Task: estimate the r2SCAN meta-GGA result for HfCrSi (Pnma, No. 62).
Answer: mean atomic volume 16 Å^3/atom

Task: estimate the r²SCAN+U result for NaFe5O8 (R-3m).
Answer: mean atomic volume 11 Å^3/atom

Task: estimate the r2SCAN meta-GGA result for Mg<sub>2</sub>FeIr<sub>5</sub>B<sub>2</sub> (P4/mbm, No. 127).
Answer: mean atomic volume 13 Å^3/atom

Q: What does r²SCAN+rVV10 give for Cs2NaP (R3m)?
A: The mean atomic volume is 39 Å^3/atom.

Q: What does r2SCAN meta-GGA give for TaWB (P4/mbm, No. 127)?
A: The mean atomic volume is 13 Å^3/atom.

Q: What does r2SCAN meta-GGA give for IrTeCl (P3m1)?
A: The mean atomic volume is 25 Å^3/atom.

Task: estimate the r2SCAN meta-GGA result for MoCoB<sub>3</sub> (Cmcm, No. 63).
Answer: mean atomic volume 8 Å^3/atom

Q: What does r2SCAN meta-GGA give for Li<sub>2</sub>CoH<sub>7</sub> (P4<sub>2</sub>nm, No. 102)?
A: The mean atomic volume is 7 Å^3/atom.

Task: estimate the r2SCAN meta-GGA result for BeCN<sub>2</sub> (P2<sub>1</sub>/c, No. 14).
Answer: mean atomic volume 8 Å^3/atom

Task: estimate the DFT (PBE) result for Mg3Pd (Fm-3m).
Answer: mean atomic volume 18 Å^3/atom
Measurements on Mg3Pd (P63cm) find a volume of 19.39 Å³/atom (293 K, diffraction).

Q: What does r²SCAN+rVV10 give for Na<sub>3</sub>Co<sub>2</sub>S<sub>2</sub>Cl<sub>3</sub> (I4/mmm, No. 139)?
A: The mean atomic volume is 19 Å^3/atom.

Q: What does HSEsol give for Cs2SrPbI6 (P4/mmm)?
A: The mean atomic volume is 50 Å^3/atom.